Crystal & Space group & Functional & Theoretical E$_g$ [eV] & experiment \\
\hline
Mg$_2$ZnTe$_3$ & Cc & an optimally tuned hybrid with spin-orbit coupling & 3.30 & - \\
BaPb$_3$Te$_4$ & Cmmm & HSE06 with spin-orbit coupling & 0.47 & - \\
B$_{15}$AsSe$_{16}$ & Cm & DD-RSH-CAM with spin-orbit coupling & 1.67 & - \\
In$_2$O(PO$_4$) & P-1 & hybrid DFT (HSE06) & 3.34 & - \\
Ti$_3$GeO$_8$ & P2/m & DFT (r2SCAN) & 2.01 & - \\
thorium orthogermanate (ThGeO$_4$) & I4$_1$/a & r2SCAN+rVV10 & 4.90 & - \\
TaCd8Zn7Si16P32 & I-4 & r2SCANh & 0.68 & - \\
YPd2Si2 & I4/mmm & DFT (r2SCAN) & 0.00 & band gap = 0 eV (a metal, no gap) \\
Ni2Te4I & C2/m & hybrid DFT (HSE06) & 0.00 & - \\
4H-Ge & P63/mmc & hybrid DFT (HSE06) & 0.55 & - \\
NaLa20Ag3S32 & I-4 & r2SCANh & 2.53 & - \\
Cu2ZrTe3 & C2/m & DFT (r2SCAN) & 0.06 & - \\